DFT results

In experiments on AgNbO3 (Pbcm), the volume is 12.15 Å³/atom (292 K, diffraction).
Task: estimate the r2SCAN+rVV10 result for cubic silver niobate.
Answer: cell volume per atom 12.3 A^3/atom

In the lab, NaReO4 (I41/a) shows a density of 5.39 g/cm³.
Task: estimate the r2SCAN result for sodium perrhenate (space group F-43m, No. 216).
Answer: density ρ 2.32 g/cm³ and cohesive energy (E_coh) 5.25 eV/atom

Q: What does PBE give for Ti2CoCu3Al2 (space group Pn-3m, No. 224)?
A: The density ρ is 6.18 g/cm³, the cohesive energy (E_coh) is 4.49 eV/atom and the N(EF) is 0.46 per eV per atom.

Task: estimate the r2SCAN+rVV10 result for YCoGeH2 (space group P-6m2, No. 187).
Answer: density ρ 6.37 g/cm³, decomposition energy (negative if stable) 41 meV atom⁻¹, cohesive energy (E_coh) 4.17 eV/atom and N(EF) 0.45 per eV per atom